First-principles data

Compound; Symmetry; System; Theory; Result; experiment
Ti₂AlN; P6₃/mmc, #194; -1.2% (0001) biaxial strain; PBE; electronic density of states near the Fermi level (within about 0.2 eV) 0.452 states/eV per atom; -
antifluorite Na₂Te; -; external pressure of 2 GPa; AM05; electron effective mass 0.22 mₑ; -
Al₃PN₂; I4̄m2, #119; -; PET-OMat-S (machine-learned potential); "shear modulus (VRH average) 74.01 GPa; Hill-averaged Young's modulus 188.7 GPa; C11 239.2 GPa; C12 65.68 GPa; C13 115.4 GPa; C33 184.5 GPa"; -
WMoC; I4̄m2, #119; -; PBEsol; "length of lattice vector a 4.270 angstrom; length of lattice vector c 7.983 angstrom; theoretical density 13.32 g/cm3; avg. NN distance rNN 2.068 angstrom"; -
CaH₂; Fm3̄m, #225; -; PBEsol; atomic volume 12.9 Å³ per atom; CaH2 (Pnma): volume 12.23 Å³/atom (293 K, diffraction)
B1 ScN; -; -; PBEsol; "length of lattice vector a 4.473 angstrom; theoretical density 4.377 g/cm3; avg. NN distance rNN 2.236 angstrom"; a = 4.44 Å (diffraction), density 4.21 g/cm³ (cubic, theoretical (fully dense) density)
C; Fd3̄m, #227; +1.6% (001) biaxial strain, out-of-plane dimension fixed; RPBE; computed electronic band gap 3.63 eV; unstrained C (diamond, Fd-3m): band gap 5.3 eV (298 K)
rock-salt CaSe; Fm3̄m, #225; external pressure of 3 GPa; optB88-vdW; electron effective mass 0.38 mₑ; -